C7H7IN2O (P-1), under an applied pressure of 2 GPa; rVV10; volume per atom: 10.1 Å³/atom
potassium lithium cadmium oxide (KLiCdO2) (C2/m); r²SCAN50+SOC; volume per atom: 14.8 Å³/atom
3R-GaSe; PET-OMAD-S+D3(BJ) (machine-learned potential); volume per atom: 22.9 Å³/atom [lab value: GaSe (P63/mmc): volume 24.13 Å³/atom (diffraction)]
C11H8BrN3O (P-1), under an applied pressure of 4 GPa; PET-OMat-S+D3(BJ) (machine-learned potential); volume per atom: 8.8 Å³/atom [lab value: C11H8BrN3O (P-1) at ambient pressure: volume 10.80 Å³/atom (173 K, diffraction)]